## MoNb₆Ta₃ (P2₁/m, No. 11)
DFT (r2SCAN) results
bulk modulus K: 191 GPa

## Co₄Fe₄Si₃ (I4̄m2, No. 119)
DFT (r2SCAN) results
bulk modulus K: 222 GPa

## PbCdO2(OH)2 (P21/c)
r2SCAN+rVV10 results
bulk modulus K: 123 GPa

## Ga₂CoLa₅ (Pbam, No. 55)
DFT (r2SCAN) results
bulk modulus K: 43 GPa

## CoSi (Pnma, No. 62)
DFT (r2SCAN) results
bulk modulus K: 194 GPa
observed: CoSi (P213): bulk modulus = 207 GPa

## Rb₄NaGeO₃N₂H₃ (P1̄, No. 2)
DFT (r2SCAN) results
bulk modulus K: 26 GPa

## P2O5 (P21/m)
r2SCAN+rVV10 results
bulk modulus K: 34 GPa
observed: P2O5 (amorphous): bulk modulus = 24.8 GPa (293 K)

## TiFeAs (Pnma)
DFT (r2SCAN) results
bulk modulus K: 147 GPa